First-principles data

| formula | space group | system | experiment | method | average volume per atom [Å³/atom] |
|---|---|---|---|---|---|
| tetragonal LaRhSi | P4/nmm | - | - | DFT (PBE) | 21.4 |
| trigonal Bi2Hf4N3 | P-3m1 | - | - | DFT (r2SCAN) | 17.2 |
| K2SnTeO6 | R3 | - | - | DFT (r2SCAN) | 15.5 |
| Na3PtAu11Pb3 | P3m1 | - | - | DFT (r2SCAN) | 20.6 |
| ScMg2Al20 | Cmmm | - | - | DFT (r2SCAN) | 16.6 |
| monoclinic CuSe2Br | P21/c | - | - | r2SCAN+rVV10 | 25.0 |
| C14 YRu2 | - | - | - | DFT (r2SCAN) | 17.6 |
| BaCa3Hf2O7(O2) | Pmc21 | - | - | DFT (r2SCAN) | 14.2 |
| tetragonal TmNiBC | P4/nmm | - | - | DFT (r2SCAN) | 11.6 |
| tetragonal Ta5As4 | I4/m | - | volume 18.29 Å³/atom (diffraction) | DFT (r2SCAN) | 18.5 |
| tetragonal V4GaGe2Si | I4/mcm | - | - | DFT (r2SCAN) | 13.9 |
| orthorhombic Ag3PS4 (silver thiophosphate) | Pmn21 | - | volume 21.32 Å³/atom (diffraction) | r2SCAN+rVV10 | 20.9 |
| monoclinic Ba2FeCrO8 | P21/m | - | - | DFT (r2SCAN) | 15.3 |
| tetragonal ThZrAs | I4/mmm | - | - | r2SCAN+rVV10 | 23.7 |
| trigonal BiB3O6 (bismuth triborate) | P-3 | no spin | BiB3O6 (C2): volume 11.13 Å³/atom (diffraction) | DFT (r2SCAN) | 12.3 |
| hexagonal LaRh | P63/mmc | - | - | DFT (r2SCAN) | 24.9 |
| rhombohedral Ba2Rh3In | R-3m | - | - | DFT (r2SCAN) | 22.0 |
| trigonal Cu2ZrGeS4 | P3m1 | - | - | DFT (PBE) | 18.9 |
| monoclinic ScNbRh2As2 | P21/m | - | - | DFT (PBEsol) | 15.5 |
| MnFeSb | P4/nmm | - | - | DFT (r2SCAN) | 17.6 |
| cubic Pd3Ga4Sn3 | Im-3m | - | - | r2SCAN+rVV10 | 18.9 |
| orthorhombic beryllium silicon nitride | - | - | volume 8.36 Å³/atom (diffraction) | hybrid DFT (HSE06) | 8.3 |
| monoclinic Na2Si3O7 (sodium trisilicate) | C2/c | - | - | DFT (r2SCAN) | 10.1 |
| HfTiSe | P4/nmm | - | - | r2SCAN+rVV10 | 19.3 |
| orthorhombic Hf3Si7 | Cmcm | - | - | DFT (r2SCAN) | 16.1 |
| orthorhombic RhSiP | Pmn21 | - | - | DFT (r2SCAN) | 15.0 |
| ThCoSi | I41md | - | - | r2SCAN+rVV10 | 19.1 |
| tetragonal ZrIr3Pt2Al2 | P4/mmm | - | - | DFT (r2SCAN) | 14.8 |
| orthorhombic Ba3Al2Ge2 | Immm | - | - | DFT (r2SCAN) | 32.1 |
| rhombohedral CaLaH5 | R3m | - | - | DFT (r2SCAN) | 12.1 |
| rock-salt zirconium monophosphide | - | - | volume 18.30 Å³/atom (diffraction) | r2SCAN+rVV10 | 18.4 |
| triclinic Cs3Rb4GdO5 | P1 | - | - | DFT (r2SCAN) | 26.7 |